DFT results

[DFT-HSE06] Li2SrSnS4 (space group I-42m): theoretical direct gap Eg^dir = 3.66 eV [lab value: band gap = 3.1 eV (powder, optical absorption edge)]
[DFT-r2SCAN] RbK2Si3B2O10Cl (space group P1): net magnetic moment μ = 0.0 μB per atom
[DFT-PBEsol] Li2PtGe (space group F-43m): ρ(300 K) = 12 μΩ cm
[time-dependent r2SCAN] LiNbO3-type LiOsO3 (space group R3c): energy of the dominant peak in the electron energy-loss spectrum from time-dependent DFT = 28.3 eV
[rev-vdW-DF2] Sr2Cu3O5 (space group Cmmm): V/N = 13 Å3/atom
[DFT-r2SCAN] CsNbO3 (space group P21/c): enthalpy of formation = -2.7 eV per atom
[DFT-r2SCAN] LiAu3 (space group P63/mmc): ρ(300 K) = 5 μΩ cm
[an optimally tuned hybrid (PBE-based)] LuAlGeO5 (space group Pbam): tuned SR EXX fraction = 29.9 %, spatial spread of the Wannier orbital on which the hybrid functional is tuned = 1.02 Å²
[r2SCAN+rVV10] LiZrNSe (space group Pmmn): V/N = 17 Å3/atom
[DFT-r2SCAN] LiAgGa2 (space group Fm-3m): enthalpy of formation = -0.1 eV per atom
[DFT-r2SCAN] Ta3O7 (space group I-4m2): net magnetic moment μ = 0.0 μB per atom
[r2SCAN+rVV10] AlSbO3 (space group R-3): V/N = 14 Å3/atom
[DFT-r2SCAN] MnRuP (space group P-62m): highest magnetic moment on any atom = 3.75 μB, absolute value of the spin polarization at EF = 62 %
[DFT-r2SCAN] Ba5Ge3 (space group I4/mcm): density = 4.92 g cm⁻³, decomposition energy (negative if stable) = 24 meV per atom, cohesive energy per atom = 3.36 eV per atom, electronic density of states at the Fermi level N(EF) = 0.32 per eV per atom
[r2SCAN+rVV10] Na3YCl6 (space group R-3): min. optical phonon freq. = 80 1/cm, top of the phonon spectrum at Γ with the LO–TO correction applied = 313 1/cm, ν(Na) for oscillation in unison with its own images = 162 1/cm
[an independent-particle absorption spectrum (r2SCAN, shifted to HSE06's gap)] GaSi2P (space group R3m): ε∞ (IPA) = 10.17, Δn(ω→0) in the IPA = 0.075, n(0) (IPA) = 3.19, spread in the absorption edge across light polarizations = 0.37 eV, theoretical offset of the absorption edge above Eg = 1.12 eV